First-principles data

crystal & space group & system & method & remark & result & measured \\
\hline
orthorhombic Co1 Mn2 O3 & #71 & (001)-plane biaxial strain: -1.6% & rigid-ion Morse (force field) & - & volume 10 A^3/atom & - \\
monoclinic Ge1 Ni3 Pt1 Si3 & #6 & - & revTPSS & doubtful: it includes the strain energy of another functional's geometry & formation energy per atom -0.6 eV/atom & - \\
orthorhombic Ag5 Cl2 P1 S4 & #38 & (010)-plane biaxial strain: +1.6% & GGA-PBE & without LO-TO splitting & highest phonon wavenumber at q = 0 (without LO–TO splitting) 479 cm^-1 & - \\
Fe2CoNi & P4/mmm & -1% biaxial strain in the (100) plane & PET-OMat-S (machine-learned potential) & - & volume 11 A^3/atom & - \\
cubic perovskite LaNiO3 & - & - & GGA-PBEsol & - & volume 11 A^3/atom & LaNiO3 (R-3c): volume = 11.25 Å³/atom (diffraction) \\
tetragonal Ni1 Si2 Ti1 & #123 & (001) in-plane biaxial strain of +3%, no out-of-plane cell relaxation & LDA & without LO-TO splitting & highest phonon wavenumber at q = 0 (without LO–TO splitting) 391 cm^-1 & - \\
tetragonal Ag1 Lu1 Pr1 Zn1 & #99 & lattice fixed to that of PrScAgZn & GGA-PBEsol & - & mean nearest-neighbor separation 2.941 Å; ⟨d⟩ from the Lu site to its 8 NNs 2.908 Å & - \\
CrSi2 & Fm-3m & - & PW91 & - & average DOS within approximately ±0.2 eV of the Fermi level 0.869 states/eV per atom; average vF 4.004 10⁵ m/s; spin polarization near the Fermi level -11.39 %; maximum atom-resolved spin moment 2.327 Bohr magnetons; energy relative to the P6222 phase 528.1 meV/atom & - \\
monoclinic Al1 N2 O8 Sc1 & #5 & lattice fixed to that of GaAlN2O8 & B3LYP & - & calculated minimum vertical band gap 6.170 eV & - \\
vacancy-ordered double perovskite K2PtBr6 & - & - & LDA & doubtful & direction-averaged optical dielectric constant 5.007; orientationally averaged refractive index in the long-wavelength limit 2.238 & - \\
ScNbNi2 & Pm & -1.5% uniaxial strain along [001] & GGA-PBE & - & volume 15 A^3/atom & - \\
orthorhombic C2 Pb1 Si1 & #25 & at 0.5 GPa & revTPSS & - & calculated band-gap energy 0.0 eV & - \\
YSc2N3 & I4/mmm & +0.8% biaxial strain in the (001) plane & BLYP & - & volume 13 A^3/atom & - \\
hexagonal Al1 In1 N2 Sn4 & #187 & - & GGA-PBEsol & doubtful & DOS(EF) 0.372 states/eV per atom & - \\
orthorhombic H1 O2 V1 & #63 & - & GGA-PBEsol & - & magnetization M 0.5 μ_B/atom & - \\
tetragonal Ba2 Fe1 Nb1 O6 & #123 & - & GGA-PBEsol & - & formation energy per atom -2.6 eV/atom & - \\
Ba2ZrTiO6 & P4/mmm & +1% biaxial strain in the (100) plane & GGA-PBEsol & - & volume 14 A^3/atom & - \\
Ag3In3BiSb & Pm & - & PET-MAD-S 1.6 (machine-learned potential) & - & isotropic shear modulus μ (Hill approximation) 11.34 GPa; polycrystalline Young's modulus (Hill) 31.67 GPa; Poisson's ratio (Voigt–Reuss–Hill average) 0.397; longitudinal sound speed in the polycrystalline material 2.803 km s⁻¹; S-wave velocity of the polycrystalline material 1.159 km s⁻¹; Debye characteristic temperature from elastic data 134.3 K & - \\
Bi3 S2 Sb3 Se1 Te6 & - & sheet, +1.6% equibiaxial in-plane strain & HSE06@PBE & - & calculated band-gap energy 1.2 eV & - \\
tetragonal Ag1 B2 Na1 S4 & #97 & - & GGA-PBEsol & doubtful & harmonic average of the effective mass of holes over crystal directions 0.725 m0 & - \\
orthorhombic Al2 N3 Y1 & #71 & lattice fixed to that of YSc2N3 & r²SCAN & - & softest optical mode frequency at q = 0 (negative if unstable) -335.7 cm^-1 & - \\
monoclinic ordered Ge0.25Si0.75O2 & #5 & uniaxially strained by -2.4% along [100], zero transverse strain & GGA-PBEsol & - & harmonic average of the effective mass of holes over crystal directions 2.416 m0 & - \\
monoclinic Hf3 Mo3 N8 Nb2 & #6 & +3% uniaxial strain parallel to [100] & PET-OMat-S (machine-learned potential) & - & total energy per atom referenced to zero strain 8.954 meV/atom; axial stress under uniaxial loading (tensile positive) 8.439 GPa & - \\
La2ScFeO6 & R-3 & at 10 GPa & r²SCAN & doubtful: the run may have ended in a false, metastable or unconverged electronic or spin state & cell length a 5.518 Å; unit cell dimension c 13.12 Å; crystallographic density Dx 6.832 g/cm³; mean nearest-neighbor separation 2.012 Å; shortest bond length from La to its first coordination sphere 2.403 Å; first-shell La bond distance (max.) 2.770 Å & - \\
NiCuAl2 & P4/mmm & +1% uniaxial strain along [001] & GGA-PBE & doubtful & axial stress under uniaxial loading (tensile positive) 0.358 GPa & - \\
orthorhombic Hf1 Ni1 Ta1 & #38 & - & GGA-PBE & - & volume 17 A^3/atom & - \\
tetragonal ordered GaAs0.2Sb0.8 & #123 & - & GGA-PBEsol & doubtful & average DOS within approximately ±0.2 eV of the Fermi level 0.447 states/eV per atom & - \\
orthorhombic Ag2 Au1 Ru1 & #25 & - & GGA-PBEsol & - & volume 16 A^3/atom & - \\
Pb2ZrTiO6 & Pmm2 & +2.25% shear strain between [100] and [001] & GGA-PBE & - & calculated minimum vertical band gap 2.485 eV & - \\
monoclinic Al4 N3 P1 & #8 & - & GGA-PBEsol & - & incompressibility 151 GPa & - \\
hexagonal Mo1 N2 Nb1 & #187 & - & PET-OMat-S (machine-learned potential) & without LO-TO splitting & highest phonon wavenumber at q = 0 (without LO–TO splitting) 541 cm^-1 & - \\
tetragonal K1 Nb1 O3 & #99 & -1.5% uniaxial strain parallel to [110] & r²SCAN & - & softest optical mode frequency at q = 0 (negative if unstable) -70.27 cm^-1; direction-averaged optical dielectric constant 4.997; orientationally averaged refractive index in the long-wavelength limit 2.236 & unstrained K1 Nb1 O3 (Amm2): electronic permittivity = 4.69, refractive index = 2.3 \\